First-principles data

With HISS, we obtain for Nb2CrFe3 (P63/mmc, hexagonal) (uniaxially strained by +1.2% along [0001]) a density of states within about 0.4 eV of the Fermi level of 0.436 states/eV per atom, a spin polarisation near the Fermi level of 48.52 % and a largest spin moment on one atom of 3.024 μB. With PBEsol, we obtain for AgAu4PbSn2 (Pmm2) a density of states within about 0.2 eV of the Fermi level of 0.338 states/eV per atom. As measured, SnO2 (P42/mnm) has a band gap of 3.7 eV (n-type). Calculations on SnO2 (C2/m, monoclinic) with HSE06 yield a calculated smallest direct gap of 3.177 eV. With PBEsol, we obtain for LaCmBr3Cl3 (P-6) (+1.5% uniaxial strain along [11-20]) a volume of 27.1 Å³ per atom. Calculations on UCo3 (R-3m, rhombohedral) with CHGNet 0.3.0 (machine-learned potential) yield a volume of 13.4 Å³ per atom. With SevenNet-l3i5 (machine-learned potential), we obtain for K2NaTiOF5 (I4mm, tetragonal) a formation energy of -3.09 eV per atom. In experiments on C6H4S4 (P21/c), the formation enthalpy is 290.8 kJ/mol, or 0.2153 eV/atom (from the enthalpy of combustion). Calculations on α-tetrathiafulvalene (C6H4S4) with mBEEF (remark: doubtful: it includes the strain energy of another functional's geometry) yield a formation energy of 0.13 eV per atom. With r2SCAN, we obtain for MgHgZn8Se6Te4 (C2) a volume of 26.0 Å³ per atom. Calculations on Ba4Hf3Se10 (I4/mmm, tetragonal) with PET-MAD-S 1.6 (machine-learned potential) (remark: without LO-TO splitting) yield a highest zone-center phonon of 238 cm⁻¹. With HSE06, we obtain for BaPbHgO2Cl2 (Cm, monoclinic) a calculated smallest direct gap of 4.239 eV, a shear modulus (Hill average) of 13.26 GPa, a Young's modulus (Hill average) of 34.82 GPa, a Poisson's ratio (Hill average) of 0.313, a longitudinal speed of sound in a polycrystal of 2.757 km/s and a transverse speed of sound in a polycrystal of 1.438 km/s. When PbO2 (P42/mnm) is measured, the volume is 13.88 Å³/atom (diffraction). With PBEsol, we obtain for PbO2 (I41/amd, tetragonal) a volume of 16.1 Å³ per atom. With r2SCAN-L, we obtain for TiRhCu4 (F-43m, cubic) a formation energy of -0.17 eV per atom. With r2SCAN, we obtain for PdCu2Sn4 (R-3m, rhombohedral) a volume of 20.4 Å³ per atom. With PBE0, we obtain for Hg6S2SeTe3 (P3m1, trigonal) (remark: doubtful: the run may have ended in a false, metastable or unconverged electronic or spin state) a calculated band gap of 0.59 eV. Calculations on Ti3Co3GeSi2 (P-6, hexagonal) with SevenNet-0 (machine-learned potential) yield a lowest optical phonon at the zone centre (negative if imaginary) of 91.58 cm⁻¹. With PBEsol, we obtain for Sr2CdSeO6 (Fm-3m, cubic) (with the lattice vectors of Ba2CdSeO6) a bulk modulus of 97 GPa. Calculations on La4MoSbSe2 (P2/m, monoclinic) with HISS yield a density of states within about 0.2 eV of the Fermi level of 0.151 states/eV per atom, a spin polarisation near the Fermi level of -24.21 % and a largest spin moment on one atom of 0.938 μB. With PBEsol, we obtain for ordered MnCo2Si0.5Ge0.5 (P4/mmm, tetragonal) a formation energy of -0.38 eV per atom. With PBEsol, we obtain for Ru2Ta2C3 (C2/m, monoclinic) (with the lattice vectors of Cr2Ta2C3) an elastic Debye temperature of 480.7 K. Calculations on TiPtTe4 (P2/m, monoclinic) (P = 1.5 GPa) with LDA (VWN) yield a density of states within about 0.2 eV of the Fermi level of 0.644 states/eV per atom. With LDA, we obtain for C18H16N4O2 (P-1, triclinic) (remark: doubtful) an electron effective mass of 5.36 electron masses. With PET-OMat-S (machine-learned potential), we obtain for InGa2Se4 (P-42m, tetragonal) (-1.2% equibiaxial strain in (100)) an energy relative to the unstrained cell of 0.227 meV/atom and a mean in-plane stress, positive in tension of -0.092 GPa. With r2SCAN, we obtain for ordered Mg0.5Zn0.5Te (Pm, monoclinic) a mean distance from the Mg site to its 4 nearest neighbours of 2.782 Å. With PET-MAD-S 1.6 (machine-learned potential), we obtain for Hf6GeAs2 (P-62m, hexagonal) (ordered P-62m structure with 42% unlike-atom pairs) a volume of 19.2 Å³ per atom. With WC, we obtain for ScGe3 (Cmcm) a density of states within about 0.2 eV of the Fermi level of 0.347 states/eV per atom. Calculations on Sr2CoO2Cl2 (I4/mmm, tetragonal) with optB88-vdW yield a density of states within about 0.2 eV of the Fermi level of 0.476 states/eV per atom, a spin polarisation near the Fermi level of -81.23 % and a largest spin moment on one atom of 2.001 μB. Calculations on ordered Sn0.2Ge0.8Se0.6Te0.4 (I4mm, tetragonal) with LDA yield a formation energy of -0.16 eV per atom. With LAK, we obtain for 2H-WSSe (P63mc, hexagonal) a density of states within about 0.2 eV of the Fermi level of 0.319 states/eV per atom. Calculations on Ti2SnHfS8 (P3m1) with rev-vdW-DF2 yield a volume of 20.7 Å³ per atom. Calculations on MnTe2 (Cmce, orthorhombic) (-0.8% equibiaxial strain in (001)) with LDA yield a magnetic moment of 0.73 μB per atom. Calculations on Lu2Co3NiSi4 (C222, orthorhombic) with HSE06 yield a density of states within about 0.4 eV of the Fermi level of 0.373 states/eV per atom. As measured, SnS2 (CdI2 type, P-3m1) has a smallest direct gap of 2.88 eV (single crystal, forbidden direct transitions, optical absorption). Calculations on SnS2 (R-3m) with HSE06 yield a calculated smallest direct gap of 2.512 eV.